| Crystal | Symmetry | System | expt. | Functional | Remark | Result |
|---|---|---|---|---|---|---|
| CoNiPt | P3m1 | - | - | PBE | - | density of states within about 0.2 eV of the Fermi level 1.143 states/eV per atom; mean Fermi velocity 3.354 10⁵ m/s; spin polarisation near the Fermi level -69.43 %; largest spin moment on one atom 1.850 μB |
| MoS₆TaV₂ | R3 | - | - | LDA | - | density of states within about 0.2 eV of the Fermi level 0.665 states/eV per atom; largest spin moment on one atom 0.001 μB |
| Nb₂SeTe₃ | - | 2D sheet, -0.8% uniaxial strain along the shortest lattice vector | - | PBEsol | - | density of states within about 0.2 eV of the Fermi level 0.919 states/eV per atom; energy relative to the unstrained cell 0.461 meV/atom; uniaxial stress, positive in tension -0.249 N/m |
| Co3Cu4Pt | P3m1 | +0.8% biaxial strain in the (0001) plane | - | PBEsol | - | density of states within about 0.2 eV of the Fermi level 0.655 states/eV per atom; spin polarisation near the Fermi level -49.14 %; largest spin moment on one atom 1.647 μB; energy relative to the unstrained cell 1.969 meV/atom; mean in-plane stress, positive in tension 3.253 GPa |
| CoPt | Pm-3m | - | CoPt (CuAuI type, P4/mmm): ordered moment = 1.6 μB (for Co, ordered) | LDA | - | density of states within about 0.2 eV of the Fermi level 1.913 states/eV per atom; mean Fermi velocity 2.203 10⁵ m/s; spin polarisation near the Fermi level -69.19 %; largest spin moment on one atom 1.759 μB |
| GeSiSn | P3m1 | uniaxially strained by -3% along [112̄0] | - | SCAN | - | density of states within about 0.2 eV of the Fermi level 0.033 states/eV per atom; energy relative to the unstrained cell 8.266 meV/atom; uniaxial stress, positive in tension -3.475 GPa |
| Sr2LaTaP4 | C2/m | - | - | PBEsol | - | density of states within about 0.2 eV of the Fermi level 0.208 states/eV per atom |
| Li | Fm-3m | - | Li (Im-3m): plasma energy = 6.4 eV (Drude fit to optical data) | r2SCAN+rVV10 | - | density of states within about 0.2 eV of the Fermi level 0.458 states/eV per atom; mean Fermi velocity 8.767 10⁵ m/s; Drude plasma energy (mean over directions) 6.901 eV; resistivity times mean free path, ρλ (mean over directions) 9.578 10⁻¹⁶ Ω m² |
| CuSiSb2 | P4/mmm | at 4 GPa | - | PBE | - | density of states within about 0.2 eV of the Fermi level 0.481 states/eV per atom |
| PtPdGeSi | Pmc21 | +1.6% uniaxial strain along [001] | - | SCAN | - | density of states within about 0.2 eV of the Fermi level 0.236 states/eV per atom |
| NbSe₄Sn | - | 2D sheet, at the lattice parameters of VSnSe₄ | - | PBE | doubtful | density of states within about 0.2 eV of the Fermi level 0.381 states/eV per atom |
| NiSb | Fm3̄m | - | - | PBEsol | - | density of states within about 0.2 eV of the Fermi level 0.628 states/eV per atom; mean Fermi velocity 8.830 10⁵ m/s; energy relative to the P63/mmc structure 293.5 meV/atom |
| CoFe₂Ir | Cmmm | - | - | PBE | - | density of states within about 0.2 eV of the Fermi level 0.832 states/eV per atom; spin polarisation near the Fermi level -20.86 %; largest spin moment on one atom 2.735 μB |
| AuCd₂ | Fm3̄m | - | - | r2SCAN | - | density of states within about 0.2 eV of the Fermi level 0.386 states/eV per atom; mean Fermi velocity 11.49 10⁵ m/s |
| HfMo | Pm3̄m | - | - | r2SCAN | - | density of states within about 0.2 eV of the Fermi level 1.750 states/eV per atom; mean Fermi velocity 4.455 10⁵ m/s |
| MoReTe₄ | P6̄m2 | - | - | revPBE | - | density of states within about 0.2 eV of the Fermi level 0.493 states/eV per atom; spin polarisation near the Fermi level 41.78 %; largest spin moment on one atom 0.591 μB |
| Re₂S₃Se | R3m | - | - | PBE+D3(BJ) | - | density of states within about 0.2 eV of the Fermi level 0.803 states/eV per atom |
| PtIrAlAs | Pmn21 | on the lattice of PtNiAlAs | - | PBE | - | density of states within about 0.2 eV of the Fermi level 0.264 states/eV per atom |
| CNNbTi | R3m | - | - | LDA | - | density of states within about 0.2 eV of the Fermi level 0.355 states/eV per atom |
| AlBi₂O₆Ti | I4/m | at 6 gigapascals | - | rSCAN | doubtful | density of states within about 0.2 eV of the Fermi level 0.331 states/eV per atom |
| MnCo3 | P-6m2 | - | Co0.75Mn0.25 (alloy, Fm-3m): ordered moment = 0.6 μB (for Co, average moment) | PBEsol | doubtful | density of states within about 0.2 eV of the Fermi level 1.393 states/eV per atom; mean Fermi velocity 2.656 10⁵ m/s; spin polarisation near the Fermi level 7.19 %; largest spin moment on one atom 1.404 μB |
| CSi₃ | P3m1 | -1% equibiaxial strain in (0001) | - | r2SCAN | - | density of states within about 0.2 eV of the Fermi level 0.160 states/eV per atom; energy relative to the unstrained cell 1.863 meV/atom; mean in-plane stress, positive in tension -2.228 GPa |
| Si₂TiZr | Pmmm | at 2 gigapascals | - | LDA | doubtful: the k-mesh, or the interpolation on it, may be too coarse | density of states within about 0.2 eV of the Fermi level 0.496 states/eV per atom; mean Fermi velocity 4.815 10⁵ m/s |
| MoO2Se | P4/mmm | at 10 GPa | - | revTPSS | doubtful | density of states within about 0.2 eV of the Fermi level 0.151 states/eV per atom; mean Fermi velocity 4.853 10⁵ m/s |